Computed values

[r2SCAN+rVV10] Gd2Se5Sn (No. 55): mass per unit volume = 7.13 g/cm^3, formation energy with respect to competing phases = 9 meV atom⁻¹, cohesive energy = 4.71 eV per atom
[DFT-r2SCAN] AuLuS2 (No. 194), (21-30)-oriented surface: specific surface energy = 0.6 J m-2
[Boltzmann equation in r2SCAN] ordered CuGaSe0.5S1.5 (No. 5): wave-like tunneling fraction of the lattice thermal conductivity at 300 K from the Boltzmann transport equation with r2SCAN = 1.39 %, r2SCAN Boltzmann-transport lattice thermal conductivity anisotropy (highest/lowest direction) at 300 K = 1.22, κ_lat along the lowest-conductivity axis (T = 300 K, BTE, r²SCAN) = 8.20 W/m-K, average frequency-normalised phonon linewidth at 300 K (Boltzmann transport, r2SCAN) = 2.49 %, average lattice thermal conductivity at 300 K (r2SCAN) = 9.2 W/m-K
[DFT-r2SCAN] Ge2InPd8 (No. 71): formation energy = -0.5 eV per atom
[DFT-r2SCAN] calcium ferrite-type Al2MgO4: LTC in the direction of easiest heat flow at 600 K from the phonon Boltzmann equation at the r2SCAN level = 8.39 W/m-K
[DFT-r2SCAN] Sr2FeAlO6 (P4/mmm): mean atomic volume = 11 Å³ per atom
[r2SCAN+rVV10] ordered AgGaSe0.5S1.5 (No. 5): shear modulus μ = 15 GPa, tensile modulus = 43 GPa
[r2SCAN+rVV10] ordered K1.5Na0.5MoO4 (No. 15): mean atomic volume = 16 Å³ per atom [expt.: volume = 17.14 Å³/atom (290 K, diffraction)]
[Eliashberg theory (on r2SCAN's linear response, with PBEsol's spin-orbit correction)] AuPt8 (No. 71): λ⟨ω²⟩ = 63.1 meV², logarithmic average phonon frequency ω_log in r2SCAN, including any spin-orbit correction = 10.5 meV
[DFT-HSE06] Cl2ORb4 (No. 122): calculated lowest direct bandgap = 2.97 eV
[DFT-r2SCAN] As4CdIn4Se (No. 160): optical dielectric constant calculated with r2SCAN = 12.31
[r2SCAN+U] B2GeNi5O10 (No. 62): largest atomic magnetic moment = 1.70 Bohr magnetons, μ_0M_s = 0.00 T, energy change from FM to the most stable non-FM ordering = -18 meV per magnetic atom